When a (010) slab of ordered Ga$_{0.25}$Al$_{0.75}$As$_{0.75}$Sb$_{0.25}$ (#8) (10.2 Å thick film) is calculated with DFT-PBEsol, the ionization potential is 5.09 eV.

We ran DFT-PBE on a neutral Ru vacancy defect ($\mathrm{Vac_{Ru}}$) in B2 ZrRu (#221) (supercell of 32 atoms) and found that its density of states within about 0.4 eV of the Fermi level is 0.421 states/eV per atom.

When a (0001) slab of Ni$_2$In$_3$ (#164) (5.3 Å thick film) is calculated with DFT-PBEsol, the work function is 4.35 eV.

When a (100) slab of tetragonal yttrium oxyfluoride (5.7 Å thick film) is calculated with DFT-PBEsol, the computed smallest direct gap is 3.899 eV. As measured, bulk YOF (R-3m) has a band gap of 7.2 eV (powder).

We ran PET-OMat-S (machine-learned potential) on ordered In$_{0.25}$Ga$_{0.25}$Al$_{0.5}$Sb$_{0.75}$As$_{0.25}$ (#6) and found that its energy of formation is -0.18 eV per atom.

We ran PBE+D3(BJ) on a two-dimensional structure of ordered Hf$_{0.5}$Zr$_{0.5}$PCl (#6) (1L) (remark: doubtful) and found that its ionization potential is 6.58 eV.

We ran PBE+D3(BJ) on a two-dimensional structure of niobium diselenide (#194) (1L) and found that its density of states within about 0.2 eV of the Fermi level is 0.889 states/eV per atom.

We ran DFT-PBEsol on N at the S position ($\mathrm{N_{S}}$) in iron indium sulfide (#141) (1 of 16 replaced) and found that its density of states within about 0.4 eV of the Fermi level is 0.369 states/eV per atom, its spin polarisation near the Fermi level is -76.58 % and its net spin moment of the cell is 17 μB.

When a (11$\bar{2}$0) slab of CuGaPCl (#160) (5.8 Å thick film) is calculated with DFT-PBE, the mean distance to the nearest neighbour is 2.263 Å, the distance between the film's outermost nuclei is 4.480 Å and the shortest distance between two atoms is 2.200 Å.

When tetra-auricupride (AuCu) is calculated with DFT-PBE, the energy of formation is -0.06 eV per atom. Measurements on it find a formation enthalpy of -18 kJ/mol (at 320 K, by liquid tin solution calorimetry).

When S at the Te position ($\mathrm{S_{Te}}$) (next to 6 Ge) in Sc$_2$Ge$_2$Te$_5$ (#164) (1 of 20 replaced) is calculated with MACE-MPA-0 (machine-learned potential) (remark: doubtful: it includes the strain energy of another functional's geometry), the substitution energy is -0.14 eV.

We ran rev-vdW-DF2 on a sheet of 2H-WTe2 (P63/mmc) (3 layers) and found that its electron affinity is 3.92 eV.

When HfZr3C2N2 (C2) is calculated with PET-MAD-S 1.6 (machine-learned potential), the energy of mixing from HfZr3N4 and HfZr3C4 in the I4/mmm structure is -70.78 meV/atom.

We ran SCAN on ordered Al$_{0.875}$Ga$_{0.125}$P$_{0.5}$As$_{0.5}$ (#25) and found that its computed widest gap near the Fermi level is 1.572 eV and its computed gap between filled and empty levels is 1.572 eV.

We ran PW91 on ordered TlBr$_{0.75}$Cl$_{0.25}$ (#221) and found that its energy of formation is -1.18 eV per atom.

When a (11$\bar{2}$0) slab of TiP-type zirconium monoarsenide (#194) (5.7 Å thick film) is calculated with DFT-r2SCAN, the density of states within about 0.2 eV of the Fermi level is 0.444 states/eV per atom.

When Na2GeS3 (Cmc21) is calculated with AM05, the computed band gap is 2.50 eV.

We ran DFT (LDA) on ordered Ge$_{1.5}$Si$_{1.5}$C (#156) and found that its density of states within about 0.4 eV of the Fermi level is 0.143 states/eV per atom.

We ran DFT-PBE on ordered Pb$_2$Hf$_{0.5}$Zr$_{0.5}$SnO$_6$ (#38) and found that its hole mass (harmonic mean over directions) is 0.693 m_e.

When a (010) slab of Ta$_2$CSe (#44) (9.7 Å thick film) is calculated with DFT-PBEsol, the surface energy is 2.30 J/m².

When a (100) slab of zirconia (#137) (8.9 Å thick film) is calculated with DFT (LDA), the mean distance to the nearest neighbour is 2.029 Å, the distance between the film's outermost nuclei is 7.199 Å and the shortest distance between two atoms is 1.984 Å.

We ran DFT-PBE on a (010) slab of TaTiO$_4$ (#65) (10.2 Å thick film) and found that its work function is 4.24 eV.

When a (110) slab of AgNiCuAl (#99) (6.2 Å thick film) is calculated with DFT-PBEsol (remark: doubtful), the density of states within about 0.2 eV of the Fermi level is 0.496 states/eV per atom.

We ran PET-OMat-S (machine-learned potential) on a (010) slab of TiPdSi$_2$ (#11) (7.1 Å thick film) and found that its surface energy is 1.27 J/m².

We ran DFT-PBEsol on a neutral Rh-on-Ru antisite defect ($\mathrm{Rh_{Ru}}$) in RuRh (#166) (supercell of 32 atoms) and found that its mean outward shift of the defect site's first shell of neighbours is 0.007 Å and its largest shift of a host atom is 0.009 Å.

We ran rev-vdW-DF2 on Sn$_2$SiS$_4$ (#14) and found that its energy of formation is -0.67 eV per atom.

We ran DFT (LDA) on a two-dimensional structure of ordered Zr$_{0.5}$Ti$_{0.5}$Te$_{1.5}$Se$_{0.5}$ and found that its work function is 5.21 eV.

We ran DFT-PBEsol on Cu substituting for Mg in MgGa2O4 (I41/amd) (1 in 4) and found that its net spin moment of the cell is 1 μB and its largest spin moment on one atom is 0.603 μB.

We ran DFT-PBE on a (110) slab of sodium thallide (#221) (10.9 Å thick film) and found that its density of states within about 0.2 eV of the Fermi level is 0.550 states/eV per atom.

We ran GFN1-xTB (tight binding) on a neutral Nb-on-W antisite (site 2 of 3) in NbW3S4Se4 (P3m1) (36-atom cell) and found that its density of states within about 0.4 eV of the Fermi level is 0.433 states/eV per atom.

When a (10$\bar{1}$0) slab of AlInO$_3$ (#194) (11.3 Å thick film) is calculated with DFT-PBEsol, the electron affinity is 4.29 eV.

When Cd$_2$HfSiO$_6$ (#8) is calculated with DFT-PBE (remark: doubtful: the cell and its end members may not have kept one structure), the energy of mixing from CdHfO3 and CdSiO3 in the Cm structure is 47.85 meV/atom.